First-principles data

Calculations on CdSnBr4 (space group C2/m) with DFT-HSE06 yield a theoretical energy gap of 2.96 eV.
With DFT-HSE06, we obtain for Cs3TaO4 (space group Pnma) a theoretical energy gap of 5.16 eV.
With DFT-HSE06, we obtain for MgZn2Te2Se (space group Cmc2_1) a theoretical energy gap of 2.70 eV.
Calculations on AgAsSe3F6 (space group C2/m) with DFT-HSE06 yield a theoretical energy gap of 2.74 eV.
Calculations on GdYFe2O6 (space group Pmc2_1) with DFT-HSE06 yield a theoretical energy gap of 3.63 eV.
Calculations on NiCrTe4 (space group P2/m) with r2SCAN+rVV10 yield a theoretical energy gap of 0.00 eV.
With DFT-r2SCAN, we obtain for Ti15MnSi16 (space group Cm) a theoretical energy gap of 0.00 eV.
Calculations on CdZn2Te3 (space group Cc) with DFT-HSE06 yield a theoretical energy gap of 2.01 eV.
Calculations on pyrochlore Tm2Sn2O7 with DFT-HSE06 (remark: 4f levels left out) yield a theoretical energy gap of 4.50 eV.
Calculations on B19 WIr (space group Pmma) with DFT-r2SCAN yield a theoretical energy gap of 0.00 eV.
Calculations on RbGe3As3 (space group Pnma) with DD-r2SCANH with spin-orbit coupling yield a theoretical energy gap of 1.64 eV.
With an optimally tuned hybrid with spin-orbit coupling, we obtain for hexagonal YInO3 (space group P6_3cm) a theoretical energy gap of 4.34 eV. In experiments on it, the band gap is 3.8 eV (powder, diffuse reflectance edge).
Calculations on AgAsO2 (space group Pbca) with DFT-HSE06 yield a theoretical energy gap of 3.34 eV.
With DFT-HSE06, we obtain for α-Cs2MoO4 a theoretical energy gap of 6.17 eV.
With DFT-HSE06, we obtain for Sr16Nb7VO24N8 (space group Amm2) a theoretical energy gap of 1.51 eV.
Calculations on LiBaN (space group Pnma) with DD-RSH-CAM with spin-orbit coupling yield a theoretical energy gap of 1.52 eV.
Calculations on KOCN (space group Ima2) with DFT-HSE06 yield a theoretical energy gap of 6.36 eV.
With DFT-HSE06, we obtain for Mg2ZnS3 (space group Cmc2_1) a theoretical energy gap of 4.16 eV.
With DD-r2SCANH with spin-orbit coupling, we obtain for NaSrP (space group P-62m) a theoretical energy gap of 2.49 eV.
Calculations on Ca7ScF16 (space group Fm-3m) with PBE0 yield a theoretical energy gap of 2.46 eV.
Calculations on Bi7GaGe8Te20 (space group P3m1) with DFT-HSE06 yield a theoretical energy gap of 1.06 eV.
Calculations on TaCo2Al5 (space group I4/mmm) with DFT-r2SCAN yield a theoretical energy gap of 0.00 eV.
Calculations on pyrochlore La2Hf2O7 with G0W0 with spin-orbit coupling yield a theoretical energy gap of 6.40 eV. When La2Hf2O7 (Fd-3m) is measured, the band gap is 5.6 eV (film, photoconductivity).
With DFT-HSE06, we obtain for Bi4ZrSi5O18 (space group Pm) a theoretical energy gap of 5.17 eV.